Crystal	Space group	System	Functional	Remark	Result	lab value
PtBr<sub>2</sub>	P2<sub>1</sub>/c	-	GGA-PBEsol	-	mean electronic relative permittivity 7.666; long-wavelength refractive index (mean over directions) 2.769	-
PbS	P2<sub>1</sub>/m	pressurized to 6 GPa	r²SCAN	doubtful	mean electronic relative permittivity 11.36; long-wavelength refractive index (mean over directions) 3.371	PbS (Fm-3m) at ambient pressure: electronic permittivity 17.2; PbS (rock salt, Fm-3m) at ambient pressure: refractive index 4.1 (300 K)
Cu<sub>2</sub>InGaO<sub>4</sub>	C2/m	-	EV93	doubtful	mean electronic relative permittivity 5.291; long-wavelength refractive index (mean over directions) 2.300	-
TiSi<sub>2</sub>C<sub>3</sub>	P3m1	-	GGA-PBEsol	doubtful	mean electronic relative permittivity 11.48; mean lattice thermal conductivity at 300 K 124.1 W/(m K); lattice thermal conductivity across the c axis at 300 K 155.6 W/(m K); lattice thermal conductivity along the c axis at 300 K 61.07 W/(m K); mean lattice thermal conductivity at 300 K with a single isotope of each element 140.5 W/(m K); long-wavelength refractive index (mean over directions) 3.389	-